Ca1 O2 S1 Ti1 (space group P4/mmm) by HSE → theoretical VBM–CBM gap 2.17 eV
N1 Ru1 W1 (space group P4/nmm), -1.2% uniaxial deformation along [100] by vdW-DF-cx → theoretical VBM–CBM gap 0.00 eV
Hf1 Se6 Ti1 Zr1, isolated sheet, biaxially strained in plane by -0.75% by HSE (remark: doubtful: the step to a band edge, which was taken from another method's bands, may not hold here) → theoretical VBM–CBM gap 0.61 eV
Ga6 S3 Se2 Te1, isolated sheet by optB88-vdW → theoretical VBM–CBM gap 1.92 eV
HfSiO4 (space group I41/amd) by PBE0 → theoretical VBM–CBM gap 7.98 eV; vs measured: HfSiO4 (amorphous): band gap 6.0 eV
BST 50/50 (space group Fm-3m) by HSE → theoretical VBM–CBM gap 3.31 eV; vs measured: BaSrTi2O6 (alloy, Pm-3m): band gap 3.46 eV (film, optical absorption edge)
Mo4 S7 Se1 (space group P3m1) by HSE → theoretical VBM–CBM gap 1.16 eV
Al1 As4 Ga2 In1 (space group Cm) by PBE0@PBE → theoretical VBM–CBM gap 1.41 eV
rutile ruthenia, at p = 9 GPa by WC → theoretical VBM–CBM gap 0.00 eV; vs measured: RuO2 (P42/mnm) at ambient pressure: band gap 0 eV (a metal, no gap)
Ba6 In5 N1 (space group R-3c), -1.2% equibiaxial strain in (11-20) by GGA-PBE → theoretical VBM–CBM gap 0.00 eV
Ca3 P1 Sb1 (space group Pmm2), -2.25% biaxial strain parallel to (010), zero out-of-plane strain by GGA-PBEsol (remark: doubtful: the gap is so narrow that the bands may be crossed or inverted) → theoretical VBM–CBM gap 0.08 eV
Mg1 Se2 Sn1 (space group P4mm) by LDA (VWN) (remark: doubtful: the gap is so narrow that the bands may be crossed or inverted) → theoretical VBM–CBM gap 0.13 eV